First-principles data

We ran DFT (PBEsol) on TaNbMoSi6 (space group P2) (+1% uniaxial strain along [001]) and found that its cell parameter a is 4.705 angstrom, its lattice parameter b is 6.519 angstrom, its lattice parameter c is 4.780 angstrom, its mass density is 7.040 g/cm³, its mean nearest-neighbor separation is 2.548 angstrom and its smallest first-neighbour distance of silicon is 2.532 angstrom. When MnCoW2O8 (space group P2) (-2.25% uniaxial strain along [001]) is calculated with DFT (PBEsol), the cell parameter a is 4.663 angstrom, the lattice parameter b is 5.712 angstrom, the lattice parameter c is 4.832 angstrom, the mass density is 7.864 g/cm³, the mean nearest-neighbor separation is 1.888 angstrom and the smallest first-neighbour distance of oxygen is 1.816 angstrom. In experiments on unstrained Ge (4-layer polytype, P63/mmc), a = 3.99, c = 13.107 Å (powder X-ray diffraction refinement). In experiments on unstrained Ge (cubic, Fd-3m), the density is 5.33 g/cm³ (298 K). We ran DFT (PBE) on 4H-germanium (-2.4% biaxial strain in the (0001) plane) and found that its cell parameter a is 3.976 angstrom, its lattice parameter c is 13.46 angstrom, its mass density is 5.237 g/cm³, its mean nearest-neighbor separation is 2.455 angstrom, its smallest first-neighbour distance of germanium is 2.455 angstrom and its longest Ge bond length in the first coordination shell is 2.505 angstrom. When InGa3Sb4 (space group Pm) is calculated with DFT (PBE), the cell parameter a is 7.345 angstrom, the lattice parameter b is 4.451 angstrom, the lattice parameter c is 7.729 angstrom, the mass density is 5.329 g/cm³, the mean nearest-neighbor separation is 2.710 angstrom and the conventional unit-cell parameter β is 90.01 °. As measured, K6MnTe4 (P63mc) has a = 10.911, c = 8.387 Å (diffraction). When K6MnTe4 (space group P6_3mc) (no spin) is calculated with DFT (PBEsol), the cell parameter a is 10.72 angstrom, the lattice parameter c is 8.240 angstrom, the mass density is 3.239 g/cm³ and the mean nearest-neighbor separation is 3.045 angstrom. When BaTi3O6 (space group P4/mmm) (at 6 GPa) is calculated with DFT (PBE), the cell parameter a is 3.924 angstrom, the lattice parameter c is 7.637 angstrom, the mass density is 5.323 g/cm³, the mean nearest-neighbor separation is 2.067 angstrom, the smallest first-neighbour distance of barium is 2.775 angstrom and the longest Ba bond length in the first coordination shell is 2.893 angstrom. In the lab, IrMn (P4/mmm) shows a = 2.726, c = 3.643 Å (diffraction). We ran DFT (PBE) on L10 IrMn and found that its cell parameter a is 2.710 angstrom, its lattice parameter c is 3.610 angstrom, its mass density is 15.48 g/cm³ and its mean nearest-neighbor separation is 2.632 angstrom. When PbSiPAs (space group R3m) (at 8 GPa) is calculated with rev-vdW-DF2, the cell parameter a is 3.308 angstrom, the lattice parameter c is 26.53 angstrom, the mass density is 6.761 g/cm³, the mean nearest-neighbor separation is 2.379 angstrom, the smallest first-neighbour distance of phosphorus is 2.207 angstrom and the longest P bond length in the first coordination shell is 2.207 angstrom. When BaSrTi2Se6 (space group P4/mmm) (at 8 GPa) is calculated with DFT (PBE), the cell parameter a is 4.881 angstrom, the lattice parameter c is 9.746 angstrom, the mass density is 5.681 g/cm³, the mean nearest-neighbor separation is 2.636 angstrom, the smallest first-neighbour distance of titanium is 2.427 angstrom and the longest Ti bond length in the first coordination shell is 2.446 angstrom. In experiments on Ni3TeO6 (R3), a = 5.106, c = 13.762 Å (295 K, X-ray powder diffraction). When Ni3TeO6 (trinickel tellurate) (space group R3) is calculated with DFT (PBE), the cell parameter a is 5.143 angstrom, the lattice parameter c is 13.96 angstrom, the mass density is 6.228 g/cm³ and the mean nearest-neighbor separation is 2.009 angstrom. When GaAl5N6 (space group R3) is calculated with DFT (PBE), the cell parameter a is 5.442 angstrom, the lattice parameter c is 15.18 angstrom, the mass density is 3.693 g/cm³ and the mean nearest-neighbor separation is 1.906 angstrom. We ran r2SCAN meta-GGA on HfZrTi2O8 (space group Cmm2) (-1% uniaxial strain along [100]) and found that its cell parameter a is 6.607 angstrom, its lattice parameter b is 6.682 angstrom, its lattice parameter c is 6.225 angstrom, its mass density is 5.963 g/cm³, its mean nearest-neighbor separation is 1.974 angstrom and its smallest first-neighbour distance of zirconium is 2.077 angstrom.